Calculations on SrNiZnSi (space group R3m) with SevenNet-l3i5 (machine-learned potential) yield a modulus of rigidity (Hill average) of 29.30 GPa, an E_Hill of 76.21 GPa, an elastic stiffness c11 of 132.9 GPa, an elastic stiffness c12 of 58.10 GPa, an elastic stiffness c13 of 35.20 GPa and an elastic stiffness c33 of 78.65 GPa.
Calculations on Au3TaTe4 (space group P-42m) with MN15-L yield a computed electronic band gap of 0.00 eV.
Calculations on MgSc3Se (space group Cmcm) with r2SCAN yield a volume of 23.7 Å³ per atom.
With r2SCAN, we obtain for In3GaPAs3 (space group P3m1) (-1.5% biaxial strain in the (0001) plane) an ε⊥ (normal to the (0001) plane) of 0.736 %.
Calculations on Zr3NiO (space group Cmcm) with PBEsol yield a volume of 15.6 Å³ per atom.
Calculations on YScGa2N4 (space group I-4m2) with r2SCAN yield an energy at which optical absorption first reaches 10 per micrometre of 3.062 eV, a spectral reflectance at 589 nm of 26.45 %, a refractive index n (λ = 589 nm) of 3.118, an imaginary refractive index (589 nm) of 0.000, a refractive index n (λ = 193 nm) of 2.521 and an imaginary refractive index (193 nm) of 2.003.
With vdW-DF2, we obtain for TiTaCo6 (space group Fm-3m) a D(E) averaged from about 0.2 eV below to about 0.2 eV above EF of 1.185 states/eV per atom, a modulus of rigidity (Hill average) of 106.8 GPa, an E_Hill of 271.5 GPa, an elastic stiffness c11 of 294.8 GPa, an elastic stiffness c12 of 149.0 GPa and an elastic stiffness c44 of 137.9 GPa.
With PBEsol+DMFT, we obtain for V2Fe2PtNi3 (space group I4mm) a computed electronic band gap of 0.00 eV.
Calculations on Rb2CaSe2O8 (space group R-3m) (on the lattice of Rb2PbSe2O8) with SevenNet-l3i5 (machine-learned potential) yield a bulk modulus B0 of 24 GPa.
With LAK, we obtain for TaNbV2Cr2 (space group Imm2) (remark: doubtful: it includes the strain energy of another functional's geometry) a formation energy from the elements of 0.06 eV/atom.
Calculations on Pb2Mg2SSe3 (space group P4mm) (+3% biaxial strain in the (110) plane, other dimensions held) with PET-OMat-S (machine-learned potential) yield an elastic strain energy of 13.26 meV atom⁻¹ and a direction-averaged in-plane stress σip (positive for tension) of 2.389 GPa.
With PBEsol, we obtain for BaSrAgSb (space group F-43m) a formation energy from the elements of -0.70 eV/atom.
Calculations on Cd4ZnS5 (space group R3m) (+2.4% biaxial strain in the (0001) plane) with r2SCAN yield a volume of 24.9 Å³ per atom.
With MS0, we obtain for Sc3O (space group P6_322) a D(E) averaged from about 0.2 eV below to about 0.2 eV above EF of 1.221 states/eV per atom.
Calculations on ZnNiO2 (space group Pmmm) with rigid-ion Morse (force field) yield a bulk modulus B0 of 192 GPa.
Calculations on Zn2STe (space group R3m) with Stillinger-Weber (force field) (remark: without LO-TO splitting) yield a highest phonon wavenumber at q = 0 (without LO–TO splitting) of 419 cm-1.
Calculations on VAu5As (space group P4/mmm) with HSE06 (remark: not the ground state) yield a volume of 18.7 Å³ per atom.
Calculations on ScTiNi (space group Pnma) with PBEsol yield a bulk modulus B0 of 114 GPa.
Experiment gives unstrained YNbO4 (C2/c) a band gap of 4.1 eV (powder, absorption edge and luminescence excitation). With PBEsol, we obtain for fergusonite YNbO4 (space group C2/c) (-2.25% biaxial strain in the (010) plane, other dimensions held) a computed direct band gap of 3.735 eV.
With r2SCAN, we obtain for Cd2Hg4S3Se3 (space group P3m1) a cell parameter a of 4.278 Å, a lattice constant c of 20.94 Å, a crystal density of 6.808 g/cm^3, an average nearest-neighbor distance ⟨dNN⟩ of 2.588 Å, a shortest bond length from Hg to its first coordination sphere of 2.567 Å and a distance from Hg to its farthest first-shell neighbor of 2.683 Å.
Calculations on Mg3Zn3S4Se2 (space group P3m1) with r²SCAN0 yield a volume of 22.0 Å³ per atom.
Calculations on POF (space group P21) with LDA yield a conduction-band effective mass of 1.01 m₀.
With r2SCAN, we obtain for Sn2Te5 (space group C2/m) a formation energy from the elements of -0.10 eV/atom.
In experiments on SiC (R3m), the volume is 10.36 Å³/atom (diffraction). Calculations on SiC (space group P3m1) with PET-OMAD-S (machine-learned potential) yield a volume of 10.3 Å³ per atom.
Calculations on Y5NiSe4 (space group I4/m) (+2.4% biaxial strain in the (001) plane, other dimensions held) with PBEsol yield a D(E) averaged from about 0.2 eV below to about 0.2 eV above EF of 0.715 states/eV per atom, an elastic strain energy of 15.43 meV atom⁻¹ and a direction-averaged in-plane stress σip (positive for tension) of 4.144 GPa.
Calculations on Ga5N4Sb (space group R3m) (+1% biaxial strain in the (0001) plane) with r²SCAN+rVV10 yield a cell parameter a of 3.201 Å, a lattice constant c of 49.68 Å, a crystal density of 5.948 g/cm^3, an average nearest-neighbor distance ⟨dNN⟩ of 2.029 Å, a shortest bond length from Sb to its first coordination sphere of 2.699 Å and a distance from Sb to its farthest first-shell neighbor of 2.699 Å.
With r2SCAN, we obtain for VCoGe (space group P-43m) a D(E) averaged from about 0.4 eV below to about 0.4 eV above EF of 0.437 states/eV per atom and a configurational energy (F-43m ordering taken as zero) of 307.8 meV atom⁻¹.
Calculations on BaGeAs2O8 (space group C2/m) (+0.8% biaxial strain in the (001) plane) with r2SCAN yield a cell parameter a of 8.171 Å, a lattice constant b of 5.381 Å, a lattice constant c of 7.776 Å, a crystal density of 4.755 g/cm^3, an average nearest-neighbor distance ⟨dNN⟩ of 1.796 Å and a shortest bond length from As to its first coordination sphere of 1.669 Å.
With r2SCAN, we obtain for Co2LiSi (space group Fm-3m) a crystal density of 6.418 g/cm^3, an average nearest-neighbor distance ⟨dNN⟩ of 2.342 Å, a cell parameter a of 5.409 Å and a mean distance d_avg of the 8 nearest atoms from the Li site of 2.342 Å.
With r2SCAN, we obtain for Ir4As4TeS3 (space group R3) an energy at which optical absorption first reaches 10 per micrometre of 2.198 eV, a spectral reflectance at 589 nm of 43.51 %, a refractive index n (λ = 589 nm) of 4.852, an imaginary refractive index (589 nm) of 0.335, a refractive index n (λ = 193 nm) of 1.887 and an imaginary refractive index (193 nm) of 2.368.
With PBEsol, we obtain for Mg2CdHgTe4 (space group I-4) (+3% biaxial strain in the (001) plane, other dimensions held) a hole conductivity effective mass (directional harmonic mean) of 0.230 m₀, an elastic strain energy of 14.26 meV atom⁻¹ and a direction-averaged in-plane stress σip (positive for tension) of 2.160 GPa.
Calculations on cinnabar-type HgSe (space group P3_221) (+2.4% shear strain between [11-20] and [1-100]) with r²SCAN+D3(BJ) (remark: doubtful: two programs disagree under rev-vdW-DF2) yield an average nearest-neighbor distance ⟨dNN⟩ of 2.527 Å, a shortest bond length from Se to its first coordination sphere of 2.526 Å and a distance from Se to its farthest first-shell neighbor of 2.530 Å.